Simulation summary

Q: What does rev-vdW-DF2+U give for monoclinic ordered Mg₀.₅Zn₀.₅O in Cm?
A: The calculated smallest direct gap is 2.375 eV.
As measured, Mg0.5Zn0.5O (alloy, P63mc) has a band gap of 4.5 eV (film).

Q: What does r²SCAN+D3(BJ) give for cubic CsPbF₃ (cesium lead fluoride) in Pm-3m (with the lattice vectors of CsCaF₃)?
A: The calculated smallest direct gap is 1.972 eV.

Task: estimate the GGA-PBEsol result for CsGeI2Br in Pmmm (at 1 GPa).
Answer: calculated smallest direct gap 1.786 eV

Task: estimate the GFN1-xTB (tight binding) result for monoclinic ordered WS₀.₂₅Se₁.₅Te₀.₂₅ in Cm (-2.25% equibiaxial strain in (100), other strain components zero).
Answer: calculated smallest direct gap 1.226 eV

Q: What does PBE0 give for NaI in Fm-3m (+1% biaxial strain in the (111) plane, other dimensions held)?
A: The calculated smallest direct gap is 5.360 eV.
In experiments on unstrained NaI (Fm-3m), the band gap is 5.9 eV.

Task: estimate the PW91 result for trigonal Li₂SbOF₅ in P3₁.
Answer: calculated smallest direct gap 2.397 eV

Q: What does GGA-PBEsol give for zinc-blende gallium nitride?
A: The calculated smallest direct gap is 1.737 eV.
As measured, GaN (F-43m) has a band gap of 3.27 eV (sphalerite).

Q: What does r2SCAN meta-GGA give for 4H-silicon carbide in P6₃mc (-1% uniaxial deformation along [0001])?
A: The calculated smallest direct gap is 3.834 eV.
Experiment gives unstrained SiC (cubic, F-43m) a smallest direct gap of 6.0 eV (300 K).

Q: What does HSE06@PBE give for alpha-SnSe in Pnma (+1.2% shear strain between [001] and [100]) (remark: doubtful: the step to a band edge, which was taken from another method's bands, may not hold here)?
A: The calculated smallest direct gap is 1.370 eV.
Experiment gives unstrained SnSe (Pnma) a smallest direct gap of 1.3 eV.

Task: estimate the HSE06@PBE result for orthorhombic SrPbZr₂O₆ in Pmm2.
Answer: calculated smallest direct gap 4.826 eV

Task: estimate the optB88-vdW result for tetragonal Pb₃Sn₂O₇ in I4/mmm (external pressure of 15 GPa).
Answer: calculated smallest direct gap 2.522 eV

Task: estimate the HSE03 result for wurtzite aluminum nitride in P6₃mc ((0001) biaxial strain, ε = -0.75%).
Answer: calculated smallest direct gap 5.454 eV
When unstrained AlN (2H, P63mc) is measured, the band gap is 6.2 eV (direct).

Task: estimate the GGA-PBEsol result for monoclinic TiCl₄ (titanium tetrachloride) in P2/c (with the lattice vectors of ZrCl₄).
Answer: calculated smallest direct gap 2.457 eV

Q: What does HSE06@PBE give for rhombohedral ZnSiN₂ (zinc silicon nitride) in R-3m (-3% equibiaxial strain in (0001), other strain components zero)?
A: The calculated smallest direct gap is 4.617 eV.

Task: estimate the PW91 result for tetragonal ordered GaP₀.₅As₀.₅ in P-4m2 ([110], [001] shear strain component = +2.25%).
Answer: calculated smallest direct gap 0.724 eV
Measurements on GaP0.5As0.5 (alloy, F-43m) find a smallest direct gap of 2.04 eV (polycrystal, 1e+17 carriers per cm³, 300 K, electroreflectance).

Q: What does revPBE+D3(BJ) give for monoclinic SnGeSiN₄ in P2₁/m?
A: The calculated smallest direct gap is 2.082 eV.